Calculated properties

[PET-OMat-S (machine-learned potential)] hexagonal LaCuGe (P6_3/mmc, hexagonal): volume = 22.0 A^3/atom
[DFT-LDA] GeSb2Se4 (R3m): volume = 24.4 A^3/atom
[DFT (PBE)] hexagonal Hf3Fe3Pb2Ge (P-6, hexagonal): volume = 18.5 A^3/atom
[r2SCAN meta-GGA] monoclinic Ni3Pd5Ag2Cu2In4 (Cm, monoclinic): volume = 15.2 A^3/atom
[r2SCAN meta-GGA] SnHfO4 (I41md): volume = 12.3 A^3/atom
[SevenNet-0 (machine-learned potential)] BiRuO3 (R3c) (remark: doubtful: it relaxed to a cell whose proportions differ from the given one's by over 8%): volume = 13.1 A^3/atom
[PET-OMAD-S (machine-learned potential)] W3Ge2Si4 (Fmm2): volume = 13.9 A^3/atom
[DFT (PBE)] tetragonal Cu2AlN2I (I-4m2, tetragonal): volume = 13.8 A^3/atom
[MEAM (force field)] monoclinic Co5Pt (P2/m, monoclinic): volume = 12.1 A^3/atom
[MACE-MPA-0 (machine-learned potential)] trigonal VSi3C4 (P3m1, trigonal): volume = 10.9 A^3/atom
[DFT (PBEsol)] B20 manganese silicide: volume = 11.2 A^3/atom; vs experimental value: volume 11.82 Å³/atom (diffraction)
[DFT (PBEsol)] cubic lithium hydride (Fm-3m, cubic): volume = 7.8 A^3/atom; vs experimental value: volume 8.45 Å³/atom (diffraction)
[r2SCAN meta-GGA] fcc elemental iron (Fm-3m, cubic) (remark: not the ground state; doubtful): volume = 12.3 A^3/atom; vs experimental value: volume 11.58 Å³/atom (diffraction)
[PET-OMat-S (machine-learned potential)] monoclinic NiPtCd2Al8 (P2/m, monoclinic): volume = 18.6 A^3/atom
[DFT-LDA] monoclinic Ca2Pd2In (C2/c, monoclinic): volume = 21.4 A^3/atom
[DFT (PBE)] monoclinic FeMo2Ni2 (C2/m, monoclinic) (remark: not the ground state): volume = 12.8 A^3/atom
[DFT (PBEsol)] monoclinic FeCo4 (C2/m, monoclinic): volume = 10.7 A^3/atom
[DFT (PBEsol)] cubic ordered Sn0.375Si0.625 (P-43m, cubic): volume = 25.4 A^3/atom
[PET-OMat-S+D3(BJ) (machine-learned potential)] monoclinic ordered Hf0.75Zr0.25Se2 (C2/m, monoclinic): volume = 24.3 A^3/atom
[r2SCAN meta-GGA] rhombohedral ordered Zn0.5Cd0.5SnO3 (R3, rhombohedral): volume = 12.2 A^3/atom
[LAK] tetragonal ordered Sn0.5Si0.5C (P-4m2, tetragonal): volume = 13.2 A^3/atom
[DFT-LDA] BaCaTi2O6 (Cm): volume = 11.8 A^3/atom
[PET-OMAD-S (machine-learned potential)] M'-yttrium orthotantalate (P2/c, monoclinic): volume = 12.1 A^3/atom; vs experimental value: volume 12.21 Å³/atom (diffraction)
[PET-MAD-S 1.6 (machine-learned potential)] YSc4AlN6 (C2/m): volume = 11.4 A^3/atom
[DFT (PBE)] YInScAlN4 (P2/m): volume = 11.9 A^3/atom
[MACE-MPA-0 (machine-learned potential)] hexagonal gadolinium(III) oxide: volume = 14.4 A^3/atom; vs experimental value: Gd2O3 (Ia-3): volume 15.80 Å³/atom (293 K, diffraction)
[PET-MAD-S 1.6 (machine-learned potential)] orthorhombic CaZrTe3 (Pnma, orthorhombic): volume = 31.2 A^3/atom
[PET-OMat-S (machine-learned potential)] tetragonal Fe3Co2Ni (P4/mmm, tetragonal): volume = 11.5 A^3/atom
[DFT (PBEsol)] orthorhombic TiMoN (Imma, orthorhombic): volume = 11.8 A^3/atom
[DFT (PBEsol)] TeO2 (P43212): volume = 14.4 A^3/atom; vs experimental value: volume 14.70 Å³/atom (diffraction)
[PET-OMat-S (machine-learned potential)] BaZrS3 (P3m1): volume = 25.9 A^3/atom
[r2SCAN meta-GGA] monoclinic ordered Sc0.6In0.4N (C2/m, monoclinic): volume = 11.9 A^3/atom